{"compound": "cubic InPO4 (indium phosphate)", "space_group": "F-43m", "method": "vdW-DF2", "volume per atom [A^3/atom]": 24, "observed": "InPO4 (Cmcm): volume = 11.75 Å³/atom (diffraction)"}
{"compound": "orthorhombic LaCN2F", "space_group": "Cmcm", "method": "PBEsol", "volume per atom [A^3/atom]": 13}
{"compound": "tetragonal Ag4CuAu3As4", "space_group": "I-42m", "method": "PBEsol", "volume per atom [A^3/atom]": 18}
{"compound": "tetragonal HfZr2", "space_group": "I4/mmm", "method": "PBEsol", "volume per atom [A^3/atom]": 22}
{"compound": "hexagonal BiCuO2", "space_group": "P6_3/mmc", "method": "AM05", "volume per atom [A^3/atom]": 17}
{"compound": "rhombohedral Hf2InC (hafnium indium carbide)", "space_group": "R3m", "method": "HSE06", "volume per atom [A^3/atom]": 18}
{"compound": "rhombohedral Ba2Zn3Ag", "space_group": "R-3m", "method": "N12", "volume per atom [A^3/atom]": 25}
{"compound": "monoclinic ordered Sc0.5Ga0.5N", "space_group": "C2/m", "method": "r²SCAN", "volume per atom [A^3/atom]": 10}
{"compound": "rhombohedral CaS (calcium sulfide)", "space_group": "R3m", "method": "MS1", "volume per atom [A^3/atom]": 24, "observed": "CaS (Fm-3m): volume = 23.03 Å³/atom (diffraction)"}
{"compound": "monoclinic ZnHgBi2As2", "space_group": "Pm", "method": "AM05", "volume per atom [A^3/atom]": 24}
{"compound": "tetragonal Li5PS", "space_group": "P4/mmm", "method": "r²SCAN", "volume per atom [A^3/atom]": 14}
{"compound": "cubic Ni2AuSn", "space_group": "Fm-3m", "method": "AM05", "volume per atom [A^3/atom]": 14}